Calculated properties

- ordered Ga0.5Sc0.5N (#156): r2SCAN meta-GGA (remark: without LO-TO splitting) highest zone-center phonon frequency 634 cm⁻¹
- 3C-SiC: GFN1-xTB (tight binding) (remark: without LO-TO splitting) highest zone-center phonon frequency 687 cm⁻¹ [experimental value: highest zone-centre phonon 797.5 cm⁻¹ (3C (zinc blende), 292 K, FTIR reflectance)]
- LuYAl2O6 (#44): r2SCAN+D3(BJ) (remark: without LO-TO splitting) highest zone-center phonon frequency 788 cm⁻¹
- ordered Mg0.5Hg0.5Se (#186): GGA-PBE (remark: without LO-TO splitting) highest zone-center phonon frequency 290 cm⁻¹